Li2Fe2PAs (P4mm), Cr substituting for Fe, 1 in 8
functional: DFT (PBEsol)
a-axis length: 3.682 Å
cell length c: 6.020 Å
doped-site bond distance d_avg, averaged over the 4 nearest neighbours: 2.319 Å
ΔV/V (per-atom volumes): 0.642 %

AlCu (No. 194), Mn_Cu center, substituted fraction x = 1/18
functional: DFT (PBEsol)
remark: doubtful
D(E) averaged from about 0.4 eV below to about 0.4 eV above EF: 0.248 states/eV per atom

Cu4ICl3 (P-43m)
functional: SCAN
remark: doubtful: it includes the strain energy of another functional's geometry
ΔEf: -0.44 eV/atom

Sr2H3I (P-3m1), neutral I vacancy, 24-atom cell
functional: DFT (PBEsol)
total magnetic moment per cell: 0.986 μ_B
maximum spin magnetic moment on a single atom: 0.015 μ_B

beryllium chloride (No. 15), S_Cl center, substituted fraction x = 1/20
functional: MACE-MPA-0+D3(BJ) (machine-learned potential)
substitutional energy: 2.80 eV

copper gallium telluride (No. 166)
functional: DFT (PBE)
calculated band-gap energy: 0.00 eV
experiment: CuGaTe2 (chalcopyrite, I-42d): band gap 1.2 eV (300 K)

gallium(II) sulfide (No. 160), nanosheet, 1L
functional: DFT-LDA
ionization potential (IP): 6.47 eV
experiment: GaS (P63/mmc): ionisation energy 6.5 eV (ultraviolet photoemission in ultrahigh vacuum)

Li₅TiP₃ (No. 2), Liᵢ⁰ center, 36-atom supercell
functional: DFT (PBE)
remark: doubtful: the moment doesn't fit the electron count, so bands are partly filled on this k-mesh
total magnetic moment per cell: 0.667 μ_B
maximum spin magnetic moment on a single atom: 0.145 μ_B

ferroelectric lithium niobate
functional: DFT (PBE)
mean atomic volume: 10.9 Å³ per atom
experiment: volume 10.62 Å³/atom (293 K, diffraction)

HfTa₃ (010) surface (No. 65), 7.1 Å thin film
functional: DFT-LDA
workfunction: 4.78 eV

LiFeP (100) surface (No. 129), 7.3 Å thin film
functional: DFT (PBE)
remark: doubtful
surface formation energy: 1.66 J/m2

Fe₂CoNi (No. 123), Li_Ni center, 12.5% Li doping
functional: PW91
D(E) averaged from about 0.4 eV below to about 0.4 eV above EF: 0.925 states/eV per atom
spin polarization near the Fermi level: -67.65 %
total magnetic moment per cell: 61.43 μ_B
maximum spin magnetic moment on a single atom: 2.669 μ_B

Hf₂SSe₂Te (No. 156), Teᵢ⁰ center, relative to the pure elements, supercell of 24 atoms
functional: rev-vdW-DF2
remark: doubtful: it includes the strain energy of another functional's geometry
ΔEf: 2.55 eV

indium phosphide (110) surface, 10.5 Å thin film
functional: SCAN
remark: doubtful: it includes the strain energy of another functional's geometry
surface formation energy: 0.73 J/m2
experiment: surface energy 0.86 J/m² ((110) face, fracture surface energy)

trigonal tellurium (No. 154), Fᵢ⁰ center, relative to the pure elements, supercell of 27 atoms
functional: SevenNet-l3i5 (machine-learned potential)
remark: doubtful: it includes the strain energy of another functional's geometry
ΔEf: -1.50 eV

Bi₂RuFeO₆ (No. 146), Ge_Bi center (site 2 of 2), substituted fraction x = 1/6
functional: DFT (PBE)
remark: not the ground state; doubtful
substitutional energy: 0.30 eV

disilicon dinitride oxide, (110)-cut slab, thickness of about 9 Å, with substitution of the outermost N by Sb
functional: DFT (PBE)
calculated Eg^dir: 1.734 eV

SnSi₂ (No. 139), V_Si⁰ center, 27-atom supercell, Sn-rich conditions
functional: DFT-LDA
remark: doubtful: it includes the strain energy of another functional's geometry
ΔEf: 0.73 eV

ZrPtSi₂ (010) surface (No. 26), 6.9 Å thin film
functional: DFT (PBEsol)
workfunction: 3.07 eV

HfSnS₄ (No. 74), Ga_Sn center, substituted fraction x = 1/4
functional: DFT (PBE)
remark: doubtful: it includes the strain energy of another functional's geometry
substitutional energy: 0.60 eV

CoPtSi₄ (112̄0) surface (No. 166), 5.8 Å thin film
functional: DFT (PBE)
D(E) averaged from about 0.2 eV below to about 0.2 eV above EF: 0.480 states/eV per atom

NbWV2O8 (Cmm2)
functional: DFT (PBEsol)
D(E) averaged from about 0.4 eV below to about 0.4 eV above EF: 0.434 states/eV per atom
spin polarization near the Fermi level: 10.09 %
maximum spin magnetic moment on a single atom: 1.406 μ_B

cubic strontium disilicide (001) surface, 9.7 Å thin film
functional: HSE06 hybrid DFT
calculated band-gap energy: 0.00 eV
experiment: bulk SrSi2 (P4332): band gap 0.04 eV (polycrystal, electrical transport)

ordered In₀.₂₅Ga₀.₇₅Sb (No. 215), Sn_Ga center, substituted fraction x = 1/12
functional: r2SCAN meta-GGA
remark: doubtful
substitutional energy: 0.99 eV